Computed values

Compound; Space group; Case; Method; Remark; Result; measured
ordered In0.5Al0.5P; P3m1; -; hybrid DFT (HSE06); -; calculated lowest direct bandgap 2.460 eV; In0.5Al0.5P (alloy, F-43m): smallest direct gap = 2.69 eV (film, 5 K)
CaCo3B; Pm-3m; -; DFT (r2SCAN); doubtful: the cell's symmetry or starting geometry may have kept it from a lower structure; formation energy 0.15 eV atom⁻¹; -
W3Al4; I4/mmm; -; DFT (r2SCAN); -; mean atomic volume 15.3 Å^3/atom; -
BaSrCuGa; R3m; -; DFT (r2SCAN); doubtful; room-temperature resistivity 92.0 uOhm cm; -
D022 VPd3; I4/mmm; (001) plane strained biaxially by +1%; DFT (PBEsol); without LO-TO splitting; highest optical phonon frequency at Γ 219 cm-1; -
CaGa2SiN4; I-42m; -; DFT (PBEsol); -; K_0 152 GPa; -
HfTi2Rh2NiAl3; Amm2; -; DFT (r2SCAN); -; density of states within about 0.2 eV of the Fermi energy 0.356 states/eV per atom; -
SrO2 (strontium dioxide); Pa-3; -; r²SCAN+D3(BJ); -; mean atomic volume 15.7 Å^3/atom; SrO2 (I4/mmm): volume = 13.76 Å³/atom (diffraction)